bismuth zinc oxyborate in #32 by revPBE+D3 → optical permittivity ε_opt 4.62
yttrium orthoaluminate in #62 by r²SCAN → optical permittivity ε_opt 3.84; vs observed: electronic permittivity 3.7 (orthorhombic distorted perovskite (Pbnm), single crystal, along c, 300 K, spectroscopic ellipsometry)
yttrium gallium garnet in #230, geometry: r2SCAN-rVV10 by r²SCAN → optical permittivity ε_opt 3.83; vs observed: electronic permittivity 3.72 (garnet)
thortveitite-type Mn2P2O7 in C2/m by LDA → optical permittivity ε_opt 3.72